DFT results

When CrMoNiRu (space group Pmmm, no. 47) is calculated with r²SCAN, the mean atomic volume is 12.9 Å3/atom.

When CuH2C10O4F12 (space group P-1, no. 2) is calculated with r²SCAN+rVV10, the mean atomic volume is 11.2 Å3/atom. As measured, CuH2C10O4F12 (P-1) has a volume of 12.02 Å³/atom (100 K, diffraction).

We ran r²SCAN on AuCaPdSn2 (space group P4/nmm, no. 129) and found that its mean atomic volume is 23.1 Å3/atom.

When GeH4 (space group P212121) is calculated with r²SCAN+rVV10, the mean atomic volume is 12.8 Å3/atom.

When CaGa6La2 (space group P6/mmm, no. 191) is calculated with r²SCAN, the mean atomic volume is 23.6 Å3/atom.

We ran r²SCAN+rVV10 on As3Ca3Dy (space group Cc, no. 9) and found that its mean atomic volume is 24.6 Å3/atom.

When F2NiO4 (space group Pca2_1, no. 29) is calculated with r²SCAN+rVV10, the mean atomic volume is 12.8 Å3/atom.

When Cu4Ge3La2Sn (space group P-4m2, no. 115) is calculated with r²SCAN, the mean atomic volume is 18.9 Å3/atom.

When BrFrI2Pb (space group P4/mmm, no. 123) is calculated with r²SCAN+rVV10, the mean atomic volume is 46.5 Å3/atom.

When ClHSeZr (space group R3m, no. 160) is calculated with r²SCAN+rVV10, the mean atomic volume is 18.0 Å3/atom.

We ran r²SCAN on Gd3Li4Pb4 (space group Immm, no. 71) and found that its mean atomic volume is 23.6 Å3/atom.

We ran r²SCAN on AsCaPPd2 (space group I4mm, no. 107) and found that its mean atomic volume is 17.8 Å3/atom.